## AlGaCO (R3m), at 20 GPa
r2SCAN results
average volume per atom: 10.6 Å3/atom

## trigonal HgCdS₂ (P3m1)
LDA results
average volume per atom: 24.0 Å3/atom

## K4CuAlF8 (C2/m), -1% biaxial strain in the (001) plane
PET-OMat-S (machine-learned potential) results
average volume per atom: 16.2 Å3/atom

## hexagonal NaFeN (P6₃mc), (101̄0)-plane biaxial strain: +1%
PET-OMat-S+D3(BJ) (machine-learned potential) results
average volume per atom: 12.7 Å3/atom

## MgCd2Te3 (I-4m2)
PBE+D3 results
average volume per atom: 34.9 Å3/atom

## tau-MnAl
LDA results
average volume per atom: 12.3 Å3/atom

## diamond-cubic Ge, external pressure of 3 GPa
WC results
average volume per atom: 22.1 Å3/atom
measured: Ge (Fd-3m) at ambient pressure: volume 22.64 Å³/atom (298 K, diffraction)

## trigonal RuCo₂ (P3̄m1)
PBEsol results
remark: not the ground state
average volume per atom: 11.5 Å3/atom

## orthorhombic Mn₂Fe₂PdNi₁₁ (Amm2), (100)-plane biaxial strain: +2%
SevenNet-l3i5 (machine-learned potential) results
average volume per atom: 11.6 Å3/atom

## trigonal InGaN₂ (P3m1)
PET-OMat-S (machine-learned potential) results
average volume per atom: 13.9 Å3/atom

## monoclinic Pb₃SnO₄ (Pm), (001)-plane biaxial strain: -1%
LDA results
average volume per atom: 17.3 Å3/atom

## hexagonal Ti₃Co₃Ge₂Si (P6̄), uniaxial strain ε = +2.4% along [11̄00]
MACE-MPA-0 (machine-learned potential) results
average volume per atom: 13.7 Å3/atom

## trigonal Cu₂InAlO₄ (P3̄m1)
MACE-MPA-0 (machine-learned potential) results
average volume per atom: 12.3 Å3/atom

## rhombohedral BaTiO₃
PBE+SOC results
average volume per atom: 13.4 Å3/atom
measured: volume 12.84 Å³/atom (diffraction)

## monoclinic InGa₂N₃ (Cm), uniaxial strain ε = -2% along [010]
PW91 results
average volume per atom: 13.1 Å3/atom

## Al2GaAs3 (I-4m2), +1% biaxial strain in the (110) plane
LDA results
average volume per atom: 22.6 Å3/atom